Simulation summary

* SrCaMn2Bi4 (P4mm), +2.4% uniaxial strain along [100]: GGA-PBEsol (remark: not the ground state) cell volume per atom 27 Å3/atom
* Mg5ZnS6 (C2/m): r2SCAN meta-GGA cell volume per atom 17 Å3/atom
* Mn-Co-Ni compound Mn3Co2Ni (P4/mmm), -0.8% biaxial strain in the (001) plane: PET-OMat-S (machine-learned potential) cell volume per atom 12 Å3/atom
* sodium oxide NaO (P-62m): LAK cell volume per atom 12 Å3/atom [experimental value: volume = 12.40 Å³/atom (diffraction)]
* ordered Sn1.5Ge1.5N4 (Pm), +2% biaxial strain in the (001) plane: GGA-PBEsol cell volume per atom 15 Å3/atom
* theta-Al2O3, +1.6% biaxial strain in the (001) plane: rigid-ion Morse (force field) cell volume per atom 9 Å3/atom [experimental value: unstrained Al2O3 (C2/m): volume = 9.37 Å³/atom (diffraction)]
* Cd5S2Se2Te (I-4m2), -4.5% uniaxial strain along [001]: PET-OMat-S (machine-learned potential) cell volume per atom 29 Å3/atom
* AlB3N4 (R3m), at 3 GPa: MACE-MPA-0 (machine-learned potential) cell volume per atom 7 Å3/atom
* hafnium molybdenum nitride HfMoN2 (Pnnm), +0.5% uniaxial strain along [010]: PET-OMAD-S (machine-learned potential) cell volume per atom 11 Å3/atom
* 1T-TaS2, +0.5% uniaxial strain along [1-100]: DFT-LDA cell volume per atom 18 Å3/atom [experimental value: unstrained TaS2 (Fmm2): volume = 35.06 Å³/atom (diffraction)]
* rubidium hydride RbH (P63/mmc): GGA-PBE cell volume per atom 33 Å3/atom [experimental value: RbH (Fm-3m): volume = 27.35 Å³/atom (298 K, diffraction)]
* orthorhombic SiSe2, +1.5% biaxial strain in the (001) plane: PBEsol+D3 (remark: doubtful: it relaxed to a cell whose proportions differ from the given one's by over 8%) cell volume per atom 26 Å3/atom [experimental value: unstrained SiSe2 (Ibam): volume = 28.25 Å³/atom (diffraction)]